Simulation summary

PET-OMat-S (machine-learned potential) gives Cd₃Hg₂S₂Te₃ (space group R3m) (remark: without LO-TO splitting) a top zone-centre optical mode of 254 1/cm.
PET-OMAD-S (machine-learned potential) gives ScWN3 (space group P21/m) (remark: without LO-TO splitting) a top zone-centre optical mode of 958 1/cm.
HSE06+D3(BJ) predicts that V₂O₅ (space group P1̄) (uniaxial [100] strain of +2%, laterally clamped) (remark: without LO-TO splitting) has a top zone-centre optical mode of 1106 1/cm. When unstrained V2O5 (Pmmn) is measured, the highest zone-centre phonon is 992 cm⁻¹ (Raman spectroscopy).
r2SCAN gives half-Heusler PtHfGe (under 15 GPa) (remark: without LO-TO splitting) a top zone-centre optical mode of 211 1/cm.
r2SCAN gives PbSr₃O₄ (space group Amm2) (ε_biax = +3% in the (100) plane) (remark: without LO-TO splitting) a top zone-centre optical mode of 308 1/cm.
PBEsol predicts that β-MnB (remark: without LO-TO splitting) has a top zone-centre optical mode of 780 1/cm.
rigid-ion Morse (force field) predicts that spinel Mg₂GeO₄ (+3% [001] uniaxial strain) (remark: without LO-TO splitting) has a top zone-centre optical mode of 868 1/cm. Measurements on unstrained Mg2GeO4 (Fd-3m) find a highest zone-centre phonon of 777 cm⁻¹ (powder, Raman).
r2SCAN gives Cs₆B₂AsP₃ (space group P1) (remark: without LO-TO splitting) a top zone-centre optical mode of 1126 1/cm.
r2SCAN predicts that HfSc₂O₅ (space group C2/c) (lattice fixed to that of Lu₂HfO₅) (remark: without LO-TO splitting) has a top zone-centre optical mode of 665 1/cm.
r2SCAN predicts that Mg₂K₂PAs (space group P4mm) (remark: without LO-TO splitting) has a top zone-centre optical mode of 328 1/cm.
HSE06 predicts that NaCl-type InTe (-3% [111] uniaxial strain) (remark: without LO-TO splitting) has a top zone-centre optical mode of 84 1/cm.
r2SCAN gives ScNbO4 (space group Cmc21) (+2.4% biaxial strain in the (001) plane, other dimensions held) (remark: without LO-TO splitting) a top zone-centre optical mode of 934 1/cm.